Simulation summary

Formula; Space group; System; expt.; Theory; Remark; Result
GeSi3; Cmcm; under +2.4% of biaxial strain in the (010) plane; -; PBEsol; -; "unit-cell parameter a 7.947 angstrom; cell length b 10.79 angstrom; cell length c 3.974 angstrom"
IrCo2Ni; P4/mmm; Mn substituting for Co, 6.25% Mn; -; r2SCAN; -; "unit-cell parameter a 3.603 angstrom; cell length c 3.671 angstrom; ⟨d⟩ from the doped site to its 12 NNs 2.597 angstrom; relative change in mean atomic volume 0.481 %"
Pb2As3O6Br; P21/m; Cl_Br defect, 1/4 substitution; -; HSE06; -; "unit-cell parameter a 8.459 angstrom; cell length b 5.377 angstrom; cell length c 10.88 angstrom; ⟨d⟩ from the doped site to its 21 NNs 3.778 angstrom; relative change in mean atomic volume -0.182 %"
copper germanate (CuGeO3); -; Li_Cu defect in a sheet, 1/6 substitution; -; r2SCAN; -; "unit-cell parameter a 2.918 angstrom; cell length b 11.12 angstrom; geometric thickness (center to center of the outermost atoms) 6.295 angstrom; ⟨d⟩ from the doped site to its 4 NNs 2.024 angstrom; relative change in area per atom -0.057 %"
LaAu2GaSi; P4/nmm; -; -; r2SCAN; -; "unit-cell parameter a 4.371 angstrom; cell length c 10.56 angstrom; density 10.38 g cm⁻³; ⟨dNN⟩ 2.682 angstrom; smallest interatomic separation 2.444 angstrom"
α-MoO3; Pnma; Ge substituting for O (site 1 of 3), 8.33% Ge; -; r2SCAN+rVV10; -; "unit-cell parameter a 13.12 angstrom; cell length b 3.688 angstrom; cell length c 4.269 angstrom; avg. dopant–NN distance 2.155 angstrom; relative change in mean atomic volume 4.336 %"
Ca2Pd4SnSi3; P-4m2; Ga_Si defect (5-fold site), 1/12 substitution; -; r2SCAN; -; "unit-cell parameter a 4.233 angstrom; cell length c 10.42 angstrom; ⟨d⟩ from the doped site to its 5 NNs 2.535 angstrom; relative change in mean atomic volume 0.547 %"
ScSi2TaO8; I-4m2; -; -; PBEsol; -; "unit-cell parameter a 6.489 angstrom; cell length c 5.916 angstrom; density 5.467 g cm⁻³; ⟨dNN⟩ 1.704 angstrom; avg. distance from Si to its 4 NNs 1.631 angstrom"
Pt2Al3; P-3m1; Ga substituting for Pt, 1 in 18; -; r2SCAN; -; "unit-cell parameter a 4.232 angstrom; cell length c 5.169 angstrom; ⟨d⟩ from the doped site to its 11 NNs 2.762 angstrom; relative change in mean atomic volume 0.592 %"
YSb4Te7; P-3m1; -; -; rVV10; -; "unit-cell parameter a 4.461 angstrom; cell length c 23.88 angstrom"
Mn2Fe3Pd; C2/m; -; -; PBEsol; doubtful; "unit-cell parameter a 8.050 angstrom; cell length b 3.513 angstrom; cell length c 5.103 angstrom; density 9.347 g cm⁻³; ⟨dNN⟩ 2.461 angstrom; conventional unit cell angle β 109.1 °"
tetragonal silicon disulfide; I-42d; -; a = 5.42, c = 8.718 Å (diffraction); HSE06; -; "unit-cell parameter a 5.593 angstrom; cell length c 8.669 angstrom"
Pt2Cu3; C2/m; Co_Pt defect, 1/12 substitution; -; r2SCAN; -; "unit-cell parameter a 8.248 angstrom; cell length b 3.772 angstrom; cell length c 5.839 angstrom; ⟨d⟩ from the doped site to its 12 NNs 2.615 angstrom; relative change in mean atomic volume -0.923 %"
delafossite silver indium oxide; -; -; a = 3.276, c = 18.875 Å (3-layer polytype, powder X-ray diffraction); r2SCAN; -; "unit-cell parameter a 3.290 angstrom; cell length c 18.96 angstrom; density 7.138 g cm⁻³; ⟨dNN⟩ 2.108 angstrom; smallest interatomic separation 2.082 angstrom"
Co3CuS8; R-3; -; -; PBEsol; -; "unit-cell parameter a 7.736 angstrom; cell length c 9.434 angstrom"
copper selenophosphate (Cu3PSe4); Pmn21; Sn_P defect, 1/4 substitution; -; r2SCAN; -; "unit-cell parameter a 7.721 angstrom; cell length b 6.728 angstrom; cell length c 6.439 angstrom; ⟨d⟩ from the doped site to its 4 NNs 2.545 angstrom; relative change in mean atomic volume 2.475 %"
Zr6N5; C2/m; -; -; r2SCAN; -; "unit-cell parameter a 5.638 angstrom; cell length b 9.738 angstrom; cell length c 5.621 angstrom"
chalcopyrite silver gallium sulfide; I-42d; Pd_Ag defect, Pd doping level: 25%; -; HSE06; -; "unit-cell parameter a 5.787 angstrom; cell length c 10.21 angstrom; ⟨d⟩ from the doped site to its 4 NNs 2.476 angstrom; relative change in mean atomic volume -1.800 %"
CsNaTiO3; Cmcm; H_O defect (6-fold site), 1/18 substitution; -; HSE06; -; "unit-cell parameter a 6.005 angstrom; cell length b 11.42 angstrom; cell length c 5.635 angstrom; avg. dopant–NN distance 1.866 angstrom; relative change in mean atomic volume 0.790 %"
MgScZr2; Pmm2; -; -; r2SCAN; -; "unit-cell parameter a 3.244 angstrom; cell length b 4.410 angstrom; cell length c 6.543 angstrom"
Mg4In3Cd; P4/mmm; -; -; r2SCAN; -; "unit-cell parameter a 3.203 angstrom; cell length c 17.33 angstrom; density 5.177 g cm⁻³; ⟨dNN⟩ 3.119 angstrom; avg. distance from Cd to its 12 NNs 3.115 angstrom"
Sc3In2Al3N8; P3m1; -; -; r2SCAN; -; "unit-cell parameter a 3.365 angstrom; cell length c 21.47 angstrom"
Sc3Zn2In; P4/mmm; Ti_Sc defect (8-fold site), 1/12 substitution; -; r2SCAN; -; "unit-cell parameter a 3.304 angstrom; cell length c 10.69 angstrom; ⟨d⟩ from the doped site to its 8 NNs 2.784 angstrom; relative change in mean atomic volume -1.355 %"
Sc4Rh2AuCu; R-3m; Co_Cu defect, 1/4 substitution; -; r2SCAN; -; "unit-cell parameter a 4.602 angstrom; cell length c 22.59 angstrom; ⟨d⟩ from the doped site to its 8 NNs 2.752 angstrom; relative change in mean atomic volume -0.658 %"